ThPb5K3F17 (Pm), element: F
functional: PET-MAD, harmonic, on a structure that the potential relaxed and DFT didn't
lowest Γ-point optical phonon frequency from a machine-learned potential (negative if imaginary): -31 cm⁻¹
ω$_{max}$(Γ) (MLIP, no LO-TO splitting): 460 cm⁻¹
MLIP-predicted frequency of the softest cell-doubling mode (negative for an unstable mode): -35 cm⁻¹
MLIP minimum phonon frequency ω$_{min}$ (negative if imaginary, otherwise 0): -35 cm⁻¹
maximum phonon frequency (machine-learning potential): 463 cm⁻¹

Sn(NH3)IF (P1)
functional: HSE
theoretical bandgap: 3.82 eV

La6YCd (Fm-3m)
functional: r²SCAN
density ρ: 6.28 g/cm3
E$_{coh}$: 3.66 eV atom⁻¹
electronic density of states at the Fermi level N(E$_F$): 1.06 per eV per atom

YTa$_3$O$_9$ (No. 11)
functional: r²SCAN, Reuss's bound at 300 K
B$_R$ (300 K, r2SCAN): 143.7 GPa

LiVO$_3$ (No. 60)
functional: DD-RSH-CAM
theoretical bandgap: 6.65 eV
measured: LiVO3 (C2/c): band gap = 3.1 eV (powder, 295 K, diffuse reflectance)

Sc$_2$CoNi(3 3 1) surface (No. 225)
functional: r²SCAN+rVV10
surface energy γ: 2.07 J m-2

GeSi11C12 (Pm)
functional: r²SCAN
shear modulus μ: 197 GPa
elastic modulus (E): 458 GPa

CoHf$_3$Ti$_3$TaO$_{16}$ (No. 1)
functional: r²SCAN+rVV10
V/N: 10.4 A^3/atom

BeB$_2$S$_4$ (No. 121)
functional: HSE
theoretical smallest direct gap: 2.67 eV

ZnGa$_2$SnP$_4$ (No. 82)
functional: DD-RSH-CAM with spin-orbit coupling
theoretical bandgap difference (lowest direct − fundamental, DD-RSH-CAM): 0.08 eV

MgNi$_4$Cd$_2$Sn (No. 123)
functional: GGA-PBEsol
V/N: 14.3 A^3/atom

ScNb$_2$MoC$_3$H (No. 160)
functional: GGA-PBEsol
magnetization M: 0.00 μB/atom

Pb$_2$CdZn$_3$W$_2$O$_{12}$ (No. 142)
functional: r²SCAN+U
formation energy per atom: -1.83 eV atom⁻¹

Ni$_5$Pd$_3$O$_{12}$ (No. 146), start: r²SCAN
functional: spin-polarised G₀W₀@r²SCAN
r²SCAN-based G₀W₀ offset of the lowest unoccupied d level above the conduction band edge: 0.00 eV

Lu2Si2O7 (P21/c)
functional: r²SCAN
density ρ: 6.30 g/cm3
energy above the lowest-energy combination of other phases: -19 meV/atom
E$_{coh}$: 6.93 eV atom⁻¹
measured: Lu2Si2O7 (type C (monoclinic), C2/m): density = 6.1 g/cm³ (powder, X-ray density)

PbBi2S4 (R-3m)
functional: HSE
theoretical smallest direct gap: 1.34 eV

Ba$_3$Al$_6$Si$_2$O$_{16}$ (No. 1)
functional: HSE
theoretical bandgap: 6.06 eV

AlZr$_6$N$_8$ (No. 225)
functional: r²SCAN
B$_0$: 247 GPa

CuNi$_6$O$_{12}$ (No. 141)
functional: r²SCAN
magnetization M: 0.05 μB/atom

AgInAl$_4$Te$_8$ (No. 5)
functional: r²SCAN+rVV10
density ρ: 5.02 g/cm3
energy above the lowest-energy combination of other phases: -6 meV/atom
E$_{coh}$: 3.39 eV atom⁻¹

Zr$_2$WN$_2$ (No. 129)
functional: r²SCAN
V/N: 12.9 A^3/atom

KFePtO$_4$ (No. 10), temperature: 300
functional: r²SCAN+U
relative weight of four-phonon processes in the scattering of heat-conducting phonons at 300 K (r2SCAN+U Boltzmann transport): 9.0 %
phonon mean free path at 50% cumulative lattice thermal conductivity at 300 K (BTE, r2SCAN+U): 33.2 nm

Li2NiCuH6 (Fm-3m), spin-orbit: if heavy
functional: anisotropic Eliashberg theory in r²SCAN
anisotropic Eliashberg T$_c$ (r2SCAN, with any spin-orbit correction): 6.1 K

Sc2SbTe (R-3m), spin-orbit: if heavy
functional: the bands' velocities (r²SCAN, with PBEsol's spin-orbit correction)
plasma energy ħω_p (r2SCAN): 4.05 eV

BeTe (No. 216), temperature: 300
functional: Boltzmann equation in r²SCAN
directionally averaged lattice contribution to the thermal conductivity at 300 K (DFT, r2SCAN): 77.5 W m⁻¹ K⁻¹
smallest eigenvalue of the κ$_L$ tensor at 300 K (r2SCAN-BTE): 77.52 W m⁻¹ K⁻¹
lattice thermal conductivity anisotropy ratio κ$_{max}$/κ$_{min}$ at 300 K (BTE, r2SCAN): 1.00
average relative linewidth ⟨Γ/ω⟩ at 300 K from the r2SCAN phonon Boltzmann equation: 0.23 %
ratio of coherence conductivity κ$_c$ to total lattice thermal conductivity κ$_L$ at 300 K (BTE with the r2SCAN functional): 0.23 %

CsV$_3$O$_8$(0 0 1) surface (No. 11)
functional: r²SCAN+U
ionization energy: 5.75 eV

BeHgTe2 (I-42d), carriers: both
functional: HSE
HSE06 hole complexity factor: 1.4
assured N$_v$*K* for holes (HSE06): 1.4
HSE06 minimum direct VB1–VB2 splitting near the VBM: 0.01 eV

Pt$_5$Si$_3$ (No. 69)
functional: r²SCAN
shear modulus μ: 64 GPa
elastic modulus (E): 173 GPa

SrCa$_3$Sb$_4$S$_8$F$_4$ (No. 1)
functional: at 0 K, r²SCAN+rVV10
largest component of the clamped Pockels tensor: 30.74 pm/V
largest product of refractive index cubed and clamped Pockels coefficient: 825.3 pm/V
best-direction ratio of clamped n³r to the dielectric constant along the field: 42.30 pm/V

InBO$_2$ (No. 161)
functional: r²SCAN
V/N: 16.2 A^3/atom

BeP$_2$ (No. 33), start: r²SCAN
functional: G₀W₀@r²SCAN
smallest vertical quasi-particle gap at the G₀W₀ level with an r²SCAN reference: 2.73 eV
difference between the direct and fundamental band gaps (G0W0 from r2SCAN): 0.48 eV

Pd$_{19}$Pt$_2$Au$_6$O$_{30}$ (No. 71)
functional: r²SCAN
magnetization M: 0.00 μB/atom